Calculated properties

crystal & symmetry & system & functional & K_0 [GPa] & experiment \\
\hline
CoSSb & P213, #198 & - & PET-OMAD-S (machine-learned potential) & 127 & - \\
rock-salt CaS & Fm-3m, #225 & under uniaxial strain of -1% in the [001] direction & DFT (PBEsol) & 64 & CaS (oldhamite, Fm-3m): bulk modulus = 56.7 GPa (XRD under pressure) \\
hexagonal La2O2S & - & - & DFT (PBEsol) & 108 & - \\
α-GeTe & R3m, #160 & - & DFT (PBEsol) & 44 & bulk modulus = 36.7 GPa (resonant ultrasound spectroscopy at room temperature) \\